First-principles data

r²SCAN+rVV10 gives BrCl2La2 (space group C2/m) a formation energy of -2.14 eV per atom.
r²SCAN+U predicts that MnO3Pd (space group R-3) has a formation energy of -1.21 eV per atom.
r2SCAN predicts that barium pentafluoroaluminate (space group P21/m) has a formation energy of -4.04 eV per atom.
r²SCAN+rVV10 predicts that P2SrZn2 (space group P-3m1) has a formation energy of -0.84 eV per atom.
r2SCAN predicts that Li3Ca4Zn5 (space group P-6m2) has a formation energy of -0.18 eV per atom.
r2SCAN predicts that GeHMnNd (space group P4/nmm) has a formation energy of -0.74 eV per atom.
PBE predicts that lepidocrocite (iron oxyhydroxide) (space group Cmc21) has a formation energy of -1.14 eV per atom. Experiment gives it a formation enthalpy of -549.6 kJ/mol (at 298 K, by acid-solution calorimetry).
r2SCAN gives Ga5Li2Mn5 (space group P4/mmm) a formation energy of -0.22 eV per atom.
r²SCAN+U predicts that NiMn(BO3)F (space group Pna21) has a formation energy of -2.25 eV per atom.
HSE06+D3 predicts that matlockite-type strontium fluorochloride (space group P4/nmm) has a formation energy of -3.58 eV per atom.
r2SCAN predicts that CuMgGeO4 (space group Imma) has a formation energy of -1.85 eV per atom.
r2SCAN gives WMnCo2 (space group Fm-3m) a formation energy of -0.07 eV per atom.
r2SCAN gives Zr3Os (space group Cmcm) a formation energy of -0.25 eV per atom.
r²SCAN+rVV10 predicts that CaEuP2 (space group P-62m) has a formation energy of -1.30 eV per atom.
HSE06 gives Na4HgP2 (space group R-3m) a formation energy of -0.42 eV per atom.
HSEsol predicts that Rb2AgI3 (space group Pnma) has a formation energy of -1.23 eV per atom.
r²SCAN+rVV10 gives zinc hydroxide (space group R-3m) a formation energy of -1.27 eV per atom. Experiment gives Zn(OH)2 (beta) a formation enthalpy of -641.91 kJ/mol (298 K).
r²SCAN+rVV10 predicts that Rb4CdBr6 (space group R-3c) has a formation energy of -1.76 eV per atom. In experiments on Rb4CdBr6 (R-3c), the formation enthalpy is -1920 kJ/mol, or -1.81 eV per atom (by solution calorimetry).
PBE gives Ni2Sb2TiZn (space group I-42d) a formation energy of -0.43 eV per atom.
r²SCAN+U predicts that F8Mn3V (space group P2) has a formation energy of -2.96 eV per atom.
r2SCAN predicts that CoMgO3 (space group R-3) has a formation energy of -1.83 eV per atom.
r²SCAN+rVV10 predicts that Ac2CuTcO6 (space group P21/c) has a formation energy of -2.64 eV per atom.
r²SCAN+U predicts that LiVMoO6 (space group Cm) has a formation energy of -2.18 eV per atom.
r2SCAN predicts that Ti3Nb4Mo2Se (space group Cmcm) has a formation energy of -0.30 eV per atom.